1. Au2HgSn (space group P-6m2): MACE-MPA-0 (machine-learned potential) lowest optical phonon at the zone centre (negative if imaginary) 20.40 cm⁻¹
2. Ti2W2RuCu3 (space group I4mm): PBE formation energy 0.0 eV/atom
3. Ga3AlAs4 (space group Cm), +1% biaxial strain in the (001) plane, other dimensions held: HSE06@PBE calculated smallest direct gap 1.319 eV; vs observed: Ga0.75Al0.25As (alloy, F-43m): band gap = 1.81 eV (film, 300 K, direct, reflectivity)
4. cubic SrTiO3: r²SCAN volume 12 Å³/atom; vs observed: volume = 11.91 Å³/atom (diffraction)
5. C (space group Fd-3m), -3% uniaxial strain along [001]: PBE calculated band gap 3.3 eV; vs observed: unstrained C (diamond, Fd-3m): band gap = 5.5 eV (298 K)
6. Ge5SiN8 (space group F-43m): PBEsol hole mass (harmonic mean over directions) 0.688 m_e
7. CuGaW2O8 (space group P2), +1.5% biaxial strain in the (010) plane, other dimensions held: PET-OMat-S+D3(BJ) (machine-learned potential) energy relative to the unstrained cell 5.527 meV/atom, mean in-plane stress, positive in tension 5.189 GPa
8. K3Sb (space group Fm-3m), at 2 GPa: PBE (remark: doubtful) hole mass (harmonic mean over directions) 0.865 m_e
9. InGaN2 (space group P3m1), +1.5% biaxial strain in the (10-10) plane, other dimensions held: PBEsol energy relative to the unstrained cell 6.364 meV/atom, mean in-plane stress, positive in tension 5.340 GPa
10. AlTaO4 (space group Cmmm): CHGNet 0.3.0 (machine-learned potential) volume 11 Å³/atom; vs observed: AlTaO4 (C2/m): volume = 11.73 Å³/atom (diffraction)
11. Al4As3Sb (space group Cm), +4.5% biaxial strain in the (010) plane: GFN1-xTB (tight binding) energy relative to the unstrained cell 32.85 meV/atom, mean in-plane stress, positive in tension 5.029 GPa
12. RbH8InN4 (space group P4/n): PW91 (remark: doubtful) hole mass (harmonic mean over directions) 3.249 m_e
13. CdHgSeTe (space group P3m1), -3% biaxial strain in the (0001) plane: PBE+SOC volume 32 Å³/atom
14. NaKCoF4 (space group I4mm): vdW-DF (remark: doubtful: it includes the strain energy of another functional's geometry) formation energy -2.6 eV/atom
15. HfZr3O8 (space group C2/m), at 16 GPa: r²SCAN lattice constant a 11.69 Å, lattice constant b 3.526 Å, lattice constant c 6.106 Å, density 7.772 g/cm³, mean distance to the nearest neighbour 2.151 Å, shortest distance from Hf to its first shell of neighbours 2.142 Å
16. NbP (space group I41md): MACE-MPA-0 (machine-learned potential) volume 16 Å³/atom
17. Zr2SbSi3 (space group C2/m): PBE volume 19 Å³/atom
18. HfCrTaN3 (space group P3m1): LDA density of states within about 0.2 eV of the Fermi level 0.387 states/eV per atom, spin polarisation near the Fermi level -10.78 %, largest spin moment on one atom 1.786 μB
19. NaLiTaNbO6 (space group R3), -3% biaxial strain in the (11-20) plane: revPBE energy relative to the unstrained cell 15.09 meV/atom, mean in-plane stress, positive in tension -7.206 GPa
20. InAlO3 (space group R3c): PBE mean electron effective mass 0.27 m_e
21. CaSrTi2O6 (space group Pmm2), +1.5% uniaxial strain along [100]: PBE longest distance from Ca to its first shell of neighbours 2.445 Å, mean transverse strain -0.644 %
22. Sn3Ge3N8 (space group P-6): SevenNet-l3i5 (machine-learned potential) formation energy 0.1 eV/atom
23. YFeO3 (space group P63/mmc), +4.5% biaxial strain in the (0001) plane: SCAN (remark: not the ground state) net magnetic moment 1.0 μB/atom
24. TiMo6 (space group Fmmm), -0.8% biaxial strain in the (010) plane: EAM (force field) volume 16 Å³/atom
25. W2RuFe3 (space group Ama2), -0.5% biaxial strain in the (010) plane: PBEsol density of states within about 0.4 eV of the Fermi level 1.158 states/eV per atom, spin polarisation near the Fermi level 6.13 %, largest spin moment on one atom 1.209 μB, energy relative to the unstrained cell 1.180 meV/atom, mean in-plane stress, positive in tension -2.743 GPa
26. PbSiSb2 (space group R3m), at 4 GPa: rev-vdW-DF2 volume 28 Å³/atom
27. Ga6AlSb7 (space group R3m), +0.8% uniaxial strain along [0001]: PBE mean transverse strain -0.145 %
28. TiPtSiGe (space group Pmn21): PBE density of states within about 0.2 eV of the Fermi level 0.422 states/eV per atom
29. Sr3GdRhO6 (space group R-3c): PBE+U formation energy -2.9 eV/atom
30. Co3NiTe4 (space group P2/m): LDA (remark: doubtful: it includes the strain energy of another functional's geometry) formation energy -0.2 eV/atom
31. TaOTe (space group Pmn21): PBEsol longest distance from O to its first shell of neighbours 2.048 Å
32. Zr2Nb3C2N3 (space group Cm): r²SCAN (remark: doubtful: it includes the strain energy of another functional's geometry) formation energy -1.2 eV/atom